First-principles data

Calculations on Ca4MgCdP2As2 (Cm) (-0.5% biaxial strain in the (001) plane) with PBEsol yield a calculated E_gap of 1.2 eV.
With TASK, we obtain for monoclinic C₂H₅Cl (P2₁/c) (3 GPa) a calculated E_gap of 6.8 eV.
Calculations on orthorhombic cesium lead bromide (CsPbBr₃) (Cmcm) (+2% strain applied along the [100] axis) with HSE06 yield a calculated E_gap of 3.6 eV.
Measurements on unstrained MgSc2S4 (Fd-3m) find a band gap of 3.0 eV (powder, 300 K, optical). Calculations on rhombohedral magnesium scandium sulfide (MgSc₂S₄) (R3̄m) (shear strain of +1.8% between the [112̄0] and [11̄00] directions) with HSE06+D3(BJ) yield a calculated E_gap of 2.7 eV.